Task: estimate the BLYP result for Cu6BSn2 in Fm-3m.
Answer: V/N 15 Å³ per atom

Task: estimate the TPSS result for V2TaMoSi4 in Pmm2.
Answer: V/N 14 Å³ per atom

In the lab, TaNO (P21/c) shows a volume of 10.66 Å³/atom (diffraction).
Q: What does r2SCAN+rVV10 give for TaNO in I41md?
A: The V/N is 13 Å³ per atom.

Task: estimate the BEEF-vdW result for YPdZn in Cmcm.
Answer: V/N 20 Å³ per atom

Q: What does DFT (LDA) give for Mg3Te2S in Cc (-1.5% biaxial strain in the (001) plane)?
A: The V/N is 28 Å³ per atom.

Q: What does PET-OMat-S (machine-learned potential) give for Y2ZrP3 in I4/mmm ((001) in-plane biaxial strain of +0.5%)?
A: The V/N is 21 Å³ per atom.

Experimentally, unstrained BAs (F-43m) has a volume of 13.63 Å³/atom (diffraction).
Q: What does SCAN+rVV10 give for cubic BAs in F-43m (-1% strain applied along the [001] axis)?
A: The V/N is 14 Å³ per atom.

Task: estimate the hybrid DFT (HSE06) result for Ba2PtAl2 in R-3m.
Answer: V/N 34 Å³ per atom